Calculated properties

cubic AsB (F4̄3m, no. 216)
functional: vdW-DF2
volume: 14.8 Å³ per atom
expt.: volume = 13.63 Å³/atom (diffraction)

1T-ZrSe2 (P-3m1), on the r2SCAN+rVV10 structure
functional: HISS
calculated least direct gap: 2.19 eV
expt.: smallest direct gap = 1.61 eV

α-C₂SiTi₃
functional: revPBE+D3
isotropic shear modulus: 161 GPa
isotropic Young's modulus: 383 GPa
isotropic Poisson's ratio: 0.190
elastic constant C11: 399 GPa
elastic constant C12: 93.3 GPa
elastic constant C13: 118 GPa
expt.: shear modulus = 134 GPa (ceramic), Young's modulus = 322 GPa, Poisson's ratio = 0.192 (polycrystal, 298 K, resonant ultrasound spectroscopy)

CuLiO₄V (Imma, no. 74)
functional: revPBE+D3
volume: 10.2 Å³ per atom
expt.: volume = 10.29 Å³/atom (diffraction)

wolframite-type MgO₄W (P2/c, no. 13)
functional: r2SCAN+D3
bulk modulus: 154 GPa
expt.: bulk modulus = 160 GPa (wolframite, powder, high-pressure x-ray diffraction)

BiO₁₂P₃Pb₃ (Cc, no. 9)
functional: DFT (PBE)
energy of formation: -1.90 eV per atom

cubic SZn
functional: vdW-DF-cx
lattice constant a: 5.373 Å
expt.: a = 5.41 Å (cubic (c-SZn))

Co2FeGa (Fm-3m)
functional: PET-OMat (a learned potential that was trained on PBE), at its own relaxed structure and not DFT's
volume: 11.7 Å³ per atom
expt.: volume = 11.80 Å³/atom (diffraction)

kyawthuite (BiO₄Sb) (C2/c, no. 15)
functional: PBE+D3
remark: the highest polar mode's
TO phonon at Γ: 662 cm⁻¹

C₂NiY (Amm2, no. 38)
functional: DFT (LDA)
longitudinal speed of sound: 7.34 km/s
transverse speed of sound: 4.25 km/s
Debye temperature: 617 K
expt.: C2NiY (Cm): Debye temperature = 620 K (polycrystal, calorimetric, relaxation calorimetry)

α-KHF2 (I4/mcm)
functional: BLYP
lattice constant a: 5.790 Å
lattice constant c: 6.985 Å
expt.: a = 5.67, c = 6.81 Å (diffraction)

NaCl-type SeSr
functional: MS2
TO phonon at Γ: 139 cm⁻¹
expt.: zone-centre TO phonon = 141 cm⁻¹

Cr₂O₁₂S₃ (R3̄, no. 148)
functional: optB88-vdW
lattice constant a: 8.130 Å
lattice constant c: 22.114 Å
expt.: a = 8.132, c = 21.943 Å (hexagonal)

NaAlGe (P4/nmm)
functional: LAK
energy of formation: -0.19 eV per atom

InLiS₂ (Pna2₁, no. 33)
functional: PBE0
volume: 22.8 Å³ per atom
expt.: volume = 22.43 Å³/atom (diffraction)

B20 FeSi
functional: DFT (r2SCAN)
lattice constant a: 4.442 Å
expt.: a = 4.486 Å (B20 cubic chiral, single crystal, 300 K, single-crystal X-ray diffraction)